{"compound": "NaGaO2", "space_group": "Pna21", "system": "(010) surface, 7.2 Å film", "method": "hybrid DFT (HSE06)", "E_vac − E_VBM [eV]": 6.8}
{"compound": "Zr2N2Se(10-11) surface", "space_group": "P6_3/mmc, hexagonal", "system": "12.2 Å film", "method": "DFT (PBEsol)", "E_vac − E_VBM [eV]": 5.5}
{"compound": "Sr2V2O7", "system": "(110) thin film, about 12 Å thick (on the ordered crystal's own axes)", "method": "DFT (r2SCAN)", "E_vac − E_VBM [eV]": 6.4}
{"compound": "ordered Cd0.8Hg0.2Te(010) surface", "space_group": "Cm, monoclinic", "system": "4.6 Å film", "method": "WC", "E_vac − E_VBM [eV]": 5.4}
{"compound": "WSSe", "space_group": "Pnma, orthorhombic", "system": "isolated sheet, 3 layers", "method": "r2SCAN+D3(BJ)", "E_vac − E_VBM [eV]": 5.2}
{"compound": "ordered As2S1.5Te1.5", "space_group": "Cm, monoclinic", "system": "isolated sheet, 1 layer", "method": "HSE06@PBE", "remark": "doubtful", "E_vac − E_VBM [eV]": 6.2}
{"compound": "InS", "system": "Ga on the In site (GaIn) in a sheet, 1 in 18", "method": "hybrid DFT (HSE06)", "E_vac − E_VBM [eV]": 6.8}
{"compound": "Cs2SnBr4I2(100) surface", "space_group": "I4/mmm, tetragonal", "system": "15.9 Å film", "method": "HISS", "E_vac − E_VBM [eV]": 7.4}
{"compound": "AgZnGaSe3(010) surface", "space_group": "Cm, monoclinic", "system": "8.0 Å film", "method": "DFT (r2SCAN)", "E_vac − E_VBM [eV]": 5.9}
{"compound": "Ca2Ge3O8(110) surface", "space_group": "C2/m, monoclinic", "system": "15.4 Å film", "method": "DFT (PBEsol)", "E_vac − E_VBM [eV]": 6.7}
{"compound": "CaZnOS(11-20) surface", "space_group": "P6_3mc, hexagonal", "system": "7.5 Å film", "method": "DFT (LDA)", "E_vac − E_VBM [eV]": 5.4}
{"compound": "InGaBP3", "space_group": "Cm", "system": "(010) surface, 9.1 Å film", "method": "hybrid DFT (HSE06)", "E_vac − E_VBM [eV]": 5.7}
{"compound": "In4GaAsSb4(100) surface", "space_group": "I-4m2, tetragonal", "system": "9.0 Å film", "method": "vdW-DF-cx", "E_vac − E_VBM [eV]": 4.5}
{"compound": "BaTeI(010) surface", "space_group": "Immm, orthorhombic", "system": "9.7 Å film", "method": "DFT (r2SCAN)", "E_vac − E_VBM [eV]": 4.9}
{"compound": "SnO2", "space_group": "Pnma", "system": "(001) surface, 11.3 Å film", "method": "DFT (PBEsol)", "E_vac − E_VBM [eV]": 8.1, "lab value": "SnO2 (rutile, P42/mnm): ionisation energy 8.5 eV"}
{"compound": "CaGeSeO6(11-20) surface", "space_group": "P312, trigonal", "system": "4.9 Å film", "method": "MS0", "E_vac − E_VBM [eV]": 6.7}